Calculated properties

r²SCAN+D3(BJ) run on Cs2LiAlF6 in P-3m1 finished: lowest optical phonon at the zone centre (negative if imaginary) = 51.63 cm⁻¹, mean electronic relative permittivity = 2.136, long-wavelength refractive index (mean over directions) = 1.462, birefringence (extraordinary less ordinary index) = -0.014
r2SCAN run on YTiCu2 in P4/mmm finished: formation energy = -0.11 eV per atom
TM run on YCuAs in P6_3/mmc finished: volume = 18.4 Å³ per atom
r²SCAN+SOC run on Ti4CuAg in P4/mmm, on the lattice of Ti4AuAg finished: density of states within about 0.2 eV of the Fermi level = 0.586 states/eV per atom
MS0 run on ordered GaSe0.5S1.5 in P1 (remark: doubtful: it includes the strain energy of another functional's geometry) finished: energy of mixing from GaSe2 and GaS2 in the P1 structure = -11.89 meV/atom
PBEsol run on Ti2NbAl5 in Pmmm (remark: without LO-TO splitting) finished: highest zone-center phonon frequency = 361 cm⁻¹
PBEsol run on Zn2ScAl3O8 in R-3m finished: elastic Debye temperature = 698.9 K
PET-MAD-S 1.6+D3(BJ) (machine-learned potential) run on ordered In0.75Ga0.25P in Amm2 finished: formation energy = -0.38 eV per atom
HISS run on tetragonal zircon BiVO4 in I41/amd, +0.75% biaxial strain in the (001) plane finished: volume = 14.2 Å³ per atom [experiment: unstrained BiVO4 (I41/amd): volume = 14.63 Å³/atom (diffraction)]
TPSS run on Fe2PtPd in P4/mmm, +2.4% biaxial strain in the (001) plane finished: net magnetic moment = 1.72 μB per atom
r²SCAN+D4 run on Be4S3O in P-43m finished: highest zone-centre vibration of the computed cell = 717.7 cm⁻¹
HSE06 run on RhZn2Ga in P6_3/mmc finished: formation energy = -0.46 eV per atom
AM05 run on YIn2Sc3O6 in C2/m finished: density of states within about 0.4 eV of the Fermi level = 0.346 states/eV per atom
r²SCAN-L run on Ti3Si in Pm-3n finished: formation energy = -0.40 eV per atom
PET-OMat-S (machine-learned potential) run on V2CN in P3m1, on the lattice of Ta2CN finished: lowest optical phonon at the zone centre (negative if imaginary) = 152.8 cm⁻¹
SevenNet-0 (machine-learned potential) run on HfV2Rh9 in P-3m1 finished: transverse speed of sound in a polycrystal = 2.452 km/s, elastic Debye temperature = 338.4 K
PET-OMAD-S+D3(BJ) (machine-learned potential) run on ScAlTe3 in P2_1/m finished: volume = 29.2 Å³ per atom
PET-OMAD-S (machine-learned potential) run on AgGa3As2Te2 in P-4m2 finished: formation energy = -0.24 eV per atom
PBEsol run on ordered Zn0.75Hg0.25S in P-43m finished: volume = 20.6 Å³ per atom
HSE06 run on RbCu3SSe in P3m1, on the lattice of CsCu3SSe finished: computed band gap = 2.82 eV
r2SCAN run on ordered Mg0.4Cd0.6Se in I-4m2, +1% biaxial strain in the (001) plane finished: strain normal to the (001) plane = -1.486 %
PBEsol run on GaAl2Bi3 in Pmn2_1 finished: shear modulus (Hill average) = 20.67 GPa, Young's modulus (Hill average) = 53.39 GPa, Poisson's ratio (Hill average) = 0.291, longitudinal speed of sound in a polycrystal = 3.287 km/s, transverse speed of sound in a polycrystal = 1.783 km/s, elastic Debye temperature = 186.7 K
vdW-DF3-opt2 run on AlGeTe3 in P-31m (remark: without LO-TO splitting) finished: highest zone-center phonon frequency = 283 cm⁻¹
PBEsol run on Na2SrPbBr6 in R3 finished: computed smallest direct gap = 3.886 eV